Calculated properties

At the r2SCAN+U+rVV10 level, AgCuO2 (space group C2/m) shows a bulk modulus B of 85 GPa. Experiment gives AgCuO2 (C2/m) a bulk modulus of 118.2 GPa (high-pressure X-ray powder diffraction to 36 GPa).
At the r2SCAN+rVV10 level, HgBe2Te3 (space group I-4m2) shows a shear modulus G of 27 GPa and a Young's modulus E of 70 GPa.
At the r2SCAN+rVV10 level, Na3C26(BH4)2 (space group P3) shows a magnetic moment per atom of 0.00 μB/atom.
At the r2SCAN+U level, Tl2W3O12 (space group Pbcn) (remark: the crystal is unstable) shows an energy required to liberate one O2 molecule of -1.03 eV per molecule.